DFT results

Rh3Ga in P63/mmc by HSE06 -> density of states within about 0.2 eV of the Fermi energy 0.497 states/eV per atom, Hill-averaged shear modulus GH 62.15 GPa, aggregate Young's modulus Y (VRH) 171.9 GPa, single-crystal elastic constant C11 348.5 GPa, single-crystal elastic constant C12 229.0 GPa, single-crystal elastic constant C13 148.6 GPa
MgZn₂S₃ in P4̄m2, tetragonal by r²SCAN -> atomic volume 20.6 A^3/atom
CsLiPdF6 in P312 by r²SCAN -> lowest optical-branch frequency at the BZ center (negative for an imaginary mode) 48.16 cm⁻¹
Sr₂LuAgF₈ in I4/mmm, tetragonal by r2SCAN+D3(BJ)-ATM -> atomic volume 14.9 A^3/atom
FeRuIr6 in Cmmm by HSE06 (remark: not the ground state) -> magnetization M 0.55 μ_B/atom
Cd₆TiO₈ in Fm3̄m, cubic by DSH -> theoretical minimum direct band gap 2.362 eV
Mg₆Zn₂N in P4/mmm, tetragonal by SG4 -> density of states within about 0.2 eV of the Fermi energy 0.285 states/eV per atom
IrIn₂ in P6̄2m, hexagonal by PBEsol (remark: without LO-TO splitting) -> highest Γ-point phonon frequency 192 cm⁻¹
InAl5N4As2 in R3, +0.8% biaxial strain in the (0001) plane by GW (G₀W₀@r2SCAN) -> theoretical band gap 1.93 eV
6R-PbI₂ by DSH -> theoretical minimum direct band gap 3.376 eV [experimental value: PbI2 (P-3m1): band gap = 2.32 eV (298 K, direct)]
Ni₂Zn₂Ge in P3̄m1, trigonal by MS2 -> density of states within about 0.2 eV of the Fermi energy 0.429 states/eV per atom
Ti₃C₂Ge in P6₃/mmc, hexagonal by mBEEF -> density of states within about 0.4 eV of the Fermi energy 0.307 states/eV per atom
TaZrWMo in P4mm, tetragonal by r²SCAN -> room-temperature resistivity 17.2 uOhm cm
HfNi2Ga in Fm-3m by TPSS -> density of states within about 0.2 eV of the Fermi energy 0.696 states/eV per atom, average vF 3.592 10⁵ m/s
La₃YSe₆ in P3m1, trigonal by LDA -> atomic volume 27.7 A^3/atom
Hf₃TiO₈ in I4̄2m, tetragonal by DD-RSH-CAM -> theoretical minimum direct band gap 6.716 eV
L12 FePd₃ in Pm3̄m, cubic by MS-PBEl -> magnetization M 1.11 μ_B/atom [experimental value: saturation moment per atom = 1.147 μB (experimental moment per unit cell)]
Fe₄Pt₅ in I4/mmm, tetragonal by LDA -> magnetization M 1.43 μ_B/atom
Cs2NaRhI4Br2 in C2/m, on the lattice of Rb2NaRhI4Br2 by r²SCAN -> average nearest-neighbour interatomic distance 2.848 angstrom, mean distance d_avg of the 9 nearest atoms from the Cs site 3.913 angstrom
NbIr₂ in I4/mmm, tetragonal by PET-OMat-S (machine-learned potential) (remark: without LO-TO splitting) -> highest Γ-point phonon frequency 148 cm⁻¹
CaScP in P4/nmm, tetragonal by HSE06 (remark: doubtful: it includes the strain energy of another functional's geometry) -> ΔEf -1.01 eV per atom
CaCuGa₂Ge in I4mm, tetragonal by MACE-MPA-0 (machine-learned potential) -> lowest optical-branch frequency at the BZ center (negative for an imaginary mode) 79.52 cm⁻¹
Ta₃Pd in Pm3̄n, cubic by MACE-MPA-0 (machine-learned potential) -> Hill-averaged shear modulus GH 72.50 GPa, aggregate Young's modulus Y (VRH) 195.3 GPa, single-crystal elastic constant C11 354.2 GPa, single-crystal elastic constant C12 142.3 GPa, single-crystal elastic constant C44 56.03 GPa, Poisson's ratio (Hill) 0.347
HfRuIrAl in F4̄3m, cubic by PBEsol -> ΔEf -0.93 eV per atom